Simulation summary

## Ga$_7$AlP$_7$As in Cm, no. 8, substitutional antimony impurity at the phosphorus site (site 1 of 7), 1 of 14 replaced
r2SCAN results
lattice constant a: 25.61 Å
length of lattice vector b: 3.907 Å
c-axis lattice parameter: 6.766 Å
mean dopant-site bond length (CN = 4): 2.545 Å
atomic volume change ΔΩ/Ω$_0$: 2.366 %

## Si7C3Ge4 in Cm
r2SCAN results
lattice constant a: 11.78 Å
length of lattice vector b: 3.531 Å
c-axis lattice parameter: 10.73 Å

## K$_2$PdF$_6$ in P$\bar{3}$m1, no. 164
r2SCAN results
lattice constant a: 5.709 Å
c-axis lattice parameter: 4.616 Å
experiment: a = 5.717, c = 4.667 Å (diffraction)

## Ti$_2$Pd$_2$In, (100)-oriented film, around 11 Å in thickness, indices relative to the ordered structure's axes
PBEsol results
lattice constant a: 3.098 Å
length of lattice vector b: 7.316 Å
mean NN distance: 2.642 Å
separation of the outermost nuclei along the surface normal: 9.242 Å

## Ti$_{16}$FeCo$_{15}$ in Fm$\bar{3}$m, no. 225
r2SCAN results
lattice constant a: 11.95 Å

## NiAs-type TiSe, substitutional aluminum impurity at the titanium site, 1 of 18 replaced
r2SCAN results
remark: doubtful: the cells may differ in a second way, such as a distortion that only some of them made, so their differences needn't come from the stated change
lattice constant a: 3.491 Å
c-axis lattice parameter: 6.614 Å
mean dopant-site bond length (CN = 6): 2.565 Å
atomic volume change ΔΩ/Ω$_0$: 1.737 %

## HfZr2TiN4 in P4mm, Nb substituting for Zr (site 1 of 2), 1 in 8
r2SCAN results
lattice constant a: 3.177 Å
c-axis lattice parameter: 8.962 Å
mean dopant-site bond length (CN = 6): 2.252 Å
atomic volume change ΔΩ/Ω$_0$: -0.766 %

## VPdNi$_4$ in F$\bar{4}$3m, no. 216
r2SCAN results
lattice constant a: 6.526 Å

## Sc$_3$Zr$_3$MnSb$_2$ in P$\bar{6}$2m, no. 189
r2SCAN results
lattice constant a: 7.672 Å
c-axis lattice parameter: 3.986 Å

## Pt$_2$CuAl$_5$ in Cmmm, no. 65
r2SCAN results
lattice constant a: 5.547 Å
length of lattice vector b: 14.88 Å
c-axis lattice parameter: 2.825 Å
density: 8.383 g/cm^3
mean NN distance: 2.654 Å
mean interatomic distance between platinum and its 12 nearest neighbouring atoms: 2.722 Å

## monoclinic AlNbO$_4$ in C2/m, no. 12, substitutional gallium impurity at the aluminum site, Ga doping level: 16.7%
HSE06 results
lattice constant a: 12.17 Å
length of lattice vector b: 3.767 Å
c-axis lattice parameter: 6.481 Å
mean dopant-site bond length (CN = 6): 1.971 Å
atomic volume change ΔΩ/Ω$_0$: 1.024 %

## K$_2$NaIrCl$_6$ in I4/m, no. 87, substitutional sulfur impurity at the chlorine site (2-fold site), 1 of 18 replaced
r2SCAN results
lattice constant a: 6.974 Å
c-axis lattice parameter: 10.32 Å
average nearest-neighbor distance at the doped site: 2.240 Å
atomic volume change ΔΩ/Ω$_0$: 0.174 %

## Ba2Au5Ag5 in Pmmm
r2SCAN results
lattice constant a: 4.583 Å
length of lattice vector b: 5.740 Å
c-axis lattice parameter: 10.24 Å

## WAlO$_4$ in C2/m, no. 12, substitutional phosphorus impurity at the oxygen site (site 3 of 3), 1 of 24 replaced
HSE06 results
lattice constant a: 9.212 Å
length of lattice vector b: 5.868 Å
c-axis lattice parameter: 4.625 Å
mean dopant-site bond length (CN = 3): 2.315 Å
atomic volume change ΔΩ/Ω$_0$: 5.736 %

## Mg$_2$Zn$_6$S$_7$Se in P3m1, no. 156, substitutional boron impurity at the zinc site (site 3 of 6), 1 of 18 replaced
r2SCAN results
lattice constant a: 3.871 Å
c-axis lattice parameter: 25.18 Å
mean dopant-site bond length (CN = 4): 2.080 Å
atomic volume change ΔΩ/Ω$_0$: -1.419 %

## ScHfIr$_2$ in P4/mmm, no. 123, substitutional silver impurity at the iridium site, 1 of 16 replaced
r2SCAN results
lattice constant a: 3.178 Å
c-axis lattice parameter: 6.819 Å
mean dopant-site bond length (CN = 14): 3.033 Å
atomic volume change ΔΩ/Ω$_0$: 1.013 %